Computed values

MACE-MPA-0 (machine-learned potential) run on AgAlGeO4 in I-4, I-4 order with 33% unlike pairs finished: atomic volume = 15.1 A^3/atom
GGA-PBEsol run on Zn2Ir4TiHf in P4/mmm, P4/mmm site ordering, fraction of unlike pairs = 33% finished: calculated energy band gap = 0.00 eV
GGA-PBEsol run on Cu2Ru3 in R-3m finished: formation energy = 0.25 eV per atom
r2SCAN+D3(BJ) run on C8H6N2S6 in P21/c, external pressure of 0.5 GPa finished: maximum distance from C to its first-shell neighbors = 1.447 Å, relative volume variation = -3.789 %
HSE run on PbPt2S3Se3 in Cm (remark: doubtful: it includes the strain energy of another functional's geometry) finished: formation energy = -0.30 eV per atom
GLLB-SC run on moissanite-6H (SiC) finished: calculated energy band gap = 3.37 eV; vs observed: band gap = 3.03 eV (6H, 300 K)
GGA-PBEsol run on tetragonal scheelite VBiO4, -2% uniaxial strain parallel to [001] finished: conduction-band effective mass = 1.06 m₀
HSE run on TiCu2MgSe4 in I-4 finished: atomic volume = 23.1 A^3/atom
HLE17 run on MgMn4SeTe4 in R3m finished: calculated energy band gap = 1.11 eV
HSE12s run on SnPdCa in P21/c finished: calculated energy band gap = 0.00 eV
MS1 run on Al2In5N3Sb4 in R3m (remark: doubtful) finished: DOS near E_F (about ±0.4 eV) = 0.133 states/eV per atom
rev-vdW-DF2 run on C2HgN2 in I-42d, +4.5% [110]/[001] shear strain (remark: doubtful: it relaxed to a cell whose proportions differ from the given one's by over 8%) finished: conduction-band effective mass = 1.06 m₀
HSE run on 4H-Ag in P63/mmc, -3% uniaxial strain along [0001] finished: DOS near E_F (about ±0.2 eV) = 0.236 states/eV per atom, mean Fermi velocity ⟨v_F⟩ = 15.73 10⁵ m/s
GFN1-xTB (tight binding) run on C4Si in R3m, +2.4% uniaxial strain along [0001] finished: direction-averaged hole mass m_h (harmonic mean) = 0.930 m₀
HSE06+BSE run on SNF3 in Pnma, at 2 GPa finished: binding energy E_bind of the lowest momentum-direct exciton = 2.913 eV, lowest dipole-allowed exciton energy = 3.480 eV, index of refraction n at a wavelength of 589 nm accounting for electron-hole attraction = 1.625
r2SCAN+D3(BJ) run on chrysene (C18H12) finished: formation energy = -0.05 eV per atom; vs observed: formation enthalpy = 145 kJ/mol (298.15 K, combustion calorimetry)
HISS run on Al3Fe4Mn in P4/mmm, +1% uniaxial strain parallel to [001] (remark: doubtful: it relaxed to a cell whose proportions differ from the given one's by over 8%) finished: net magnetization = 1.92 μ_B/atom
PET-MAD-S 1.6 (machine-learned potential) run on PbS in Pm-3m finished: atomic volume = 24.0 A^3/atom; vs observed: PbS (Fm-3m): volume = 26.15 Å³/atom (diffraction)
r²SCAN run on Sn2CuNi8Co in P3m1 finished: density ρ = 9.451 g cm⁻³, mean nearest-neighbour distance = 2.426 Å, unit cell dimension a = 4.076 Å, c-axis length = 10.13 Å, mean Co-site bond distance (CN = 8) = 2.447 Å
evGW0@r2SCAN run on HgCd5STe5 in Pmm2 finished: strong optical absorption onset E_onset at 10 μm⁻¹ = 2.461 eV, reflectivity at 589 nm = 25.27 %, RI at 589 nm = 2.973, Im(ñ) at 589 nm = 0.360, RI at 193 nm = 1.954, Im(ñ) at 193 nm = 1.767
CAM-B3LYP run on PoSbBr in P3m1 finished: calculated energy band gap = 2.71 eV
r²SCAN run on TiTaO4 in I-4m2, +1.6% biaxial strain in the (001) plane finished: net magnetization = 0.13 μ_B/atom
optB88-vdW run on Nb5Se2 in I4/mmm finished: formation energy = -0.43 eV per atom
EAM (force field) run on Au6PdTi in C2/m, -2% uniaxial strain parallel to [100] finished: strain energy per atom = 1.464 meV per atom, σ (uniaxial, tension positive) = -1.332 GPa
rev-vdW-DF2 run on Sc2SSe2 in R3m finished: direction-averaged hole mass m_h (harmonic mean) = 0.509 m₀, polycrystalline shear modulus in the Voigt-Reuss-Hill approximation = 21.68 GPa, Hill-averaged Young's modulus = 54.42 GPa, single-crystal elastic constant C11 = 105.7 GPa, single-crystal elastic constant C12 = 26.99 GPa
GGA-PBEsol run on HgPb3Te4 in P1 finished: atomic volume = 32.7 A^3/atom
r²SCAN run on RhSrRbF6 in F-43m finished: formation energy = -2.88 eV per atom
GGA-PBEsol run on CrPd2Rh in P4/mmm finished: formation energy = 0.00 eV per atom
GGA-PBEsol run on tetragonal WCaO4 finished: formation energy = -2.70 eV per atom; vs observed: formation enthalpy = -1645.2 kJ/mol (scheelite, 298.15 K)
RPA@r2SCAN run on fluorite-type SiO2 finished: structural energy difference relative to the Pa-3 form = 804.7 meV per atom
HSE run on MgTe in F-43m finished: strong optical absorption onset E_onset at 10 μm⁻¹ = 4.279 eV, reflectivity at 589 nm = 16.31 %, RI at 589 nm = 2.355, Im(ñ) at 589 nm = 0.000, RI at 193 nm = 2.033, Im(ñ) at 193 nm = 1.638
r²SCAN run on SnCdPb2Se4 in R-3m finished: single-crystal elastic constant C13 = 42.52 GPa, single-crystal elastic constant C33 = 82.02 GPa, single-crystal elastic constant C44 = 29.54 GPa, Poisson's ratio ν_H in the Hill approximation = 0.314, aggregate compressional wave velocity V_P = 3.460 km s⁻¹, polycrystalline transverse sound velocity = 1.803 km s⁻¹